First-principles data

GeSi9 (I-4) by PBE0@PBE -> calculated largest eigenvalue gap in the neighborhood of the Fermi level 1.713 eV, calculated E_gap (HOMO-LUMO) 1.713 eV
A-type Lu2O3 (P-3m1) by r2SCAN -> atomic volume 12.7 Å^3/atom; vs measured: Lu2O3 (I213): volume 14.02 Å³/atom (diffraction)
ScNbCo2Sb2 (R3m), Hf substituting for Sc, 1 in 4 by MACE-MPA-0 (machine-learned potential) -> substitution energy E_sub 0.41 eV
Re3Se4Cl (P-1), two-dimensional crystal, 1 layer by LDA -> ionization energy 6.47 eV
ZrHf3Al2N2 (P3m1), Ga-for-Al substitution (Ga_Al) (next to 6 Al and 6 Hf), 12.5% Ga by MS2 -> near-Fermi-level density of states (DOS, window half-width ≈ 0.4 eV) 0.330 states/eV per atom
PbSnSSe (R3m), (11-20) surface, 8.5 Å film by r2SCAN (remark: doubtful: it includes the strain energy of another functional's geometry) -> E_surf 0.21 J/m²
ordered Zn0.25Cd0.75As2 (C222) by PBEsol -> volumetric mass density 5.877 g/cc, average nearest-neighbor distance ⟨dNN⟩ 2.510 Å, cell length a 10.98 Å, unit-cell edge length b 11.25 Å, unit-cell parameter c 4.583 Å, mean nearest-neighbour (NN) distance of cadmium for a coordination number of 4 2.688 Å
TiO2(B) (C2/m), N-for-O substitution (N_O) (site 3 of 4), 12.5% N by HSE06 (remark: doubtful) -> calculated largest eigenvalue gap in the neighborhood of the Fermi level 1.819 eV; vs measured: TiO2 (TiO2 (B), C2/m): band gap 3.0 eV (n-type)
1T-HfSe2 (P-3m1), two-dimensional crystal, 2 layers by PET-OMat-S+D3(BJ) (machine-learned potential) -> cleaving energy 0.44 J/m²
W2MoS3Se3 (Cm) by PBE+D3(BJ) -> cell length a 12.59 Å, unit-cell edge length b 3.221 Å, unit-cell parameter c 9.701 Å, volumetric mass density 7.898 g/cc, average nearest-neighbor distance ⟨dNN⟩ 2.444 Å, conventional unit-cell parameter β 121.6 °
ordered Ta0.5Nb0.5N (Imm2), neutral vacant Nb site (Va_Nb), 32-atom cell by r2SCAN -> near-Fermi-level density of states (DOS, window half-width ≈ 0.4 eV) 0.188 states/eV per atom
SnS2 (Pa-3), (110) surface, 4.5 Å film by optB88-vdW -> E_surf 0.07 J/m²